Simulation summary

1. monoclinic Rb4BaSrTh2O8 (space group C2/m): r²SCAN V/N 20.2 Å³ per atom
2. hexagonal NaAl3 (space group P63/mmc), (10-10) surface: r²SCAN work function φ 3.49 eV
3. ScFeGa5 (space group P4/mmm): r²SCAN maximum on-site magnetic moment 1.98 μ_B, μ_0M 0.00 T, spin polarization ratio at the Fermi energy (absolute value) 0.00 %, energy of the lowest non-ferromagnetic order relative to the ferromagnetic state -202 meV per magnetic atom
4. monoclinic AcCu8In7O16 (space group C2/m): HSE computed band gap E_g 1.85 eV
5. orthorhombic Zr4BN2 (space group Cmcm), neutral V_N center, N-rich limit: r²SCAN formation energy E_f 4.28 eV
6. monoclinic BiS2 (space group P21/m): r2SCAN+rVV10 V/N 24.7 Å³ per atom
7. triclinic Hf5Ir2Cu3AlSn4 (space group P1): HSE computed E_g^dir 0.65 eV, computed electronic band gap E_g with SOC included 0.37 eV
8. tetragonal TaPt5Si (space group P4/mmm): r²SCAN ΔE_f -0.74 eV per atom
9. rhombohedral In2SeS2 (space group R-3m): r2SCAN+rVV10 ΔE_f -0.71 eV per atom
10. monoclinic CsBe6Si9P15 (space group C2/m): r2SCAN+rVV10 weighted surface energy γ̄ (Wulff shape) 0.71 J/m2, area fraction of the dominant facet family in the Wulff shape 64 %, flatness of the crystal's equilibrium form 3.33, elongation of the crystal's equilibrium form 1.07, sphericity of the Wulff shape 0.70, ΔE_f (5 nm particle) -0.289 eV per atom
11. MoO3 (space group P21212): r²SCAN V/N 14.3 Å³ per atom; vs experiment: MoO3 (Pnma): volume 12.69 Å³/atom (diffraction)
12. Tl12Si5O16 (space group I23): r²SCAN total magnetic moment per atom 0.00 μ_B/atom
13. V2O5 (space group Pnma): r2SCAN+D4 bulk modulus 48 GPa; vs experiment: V2O5 (Pmmn): bulk modulus 50 GPa
14. orthorhombic NiP2 (space group Pnnm), H_i center: OFR2 difference in total cell magnetic moment (with minus without one interstitial H atom) 0.00 μ_B
15. rhombohedral AcGaO3 (space group R-3c), neutral V_O center, O-rich limit: HSE formation energy E_f 5.50 eV
16. hexagonal YZr2 (space group P6/mmm), (10-12) surface: r²SCAN γ_surf 1.60 J/m2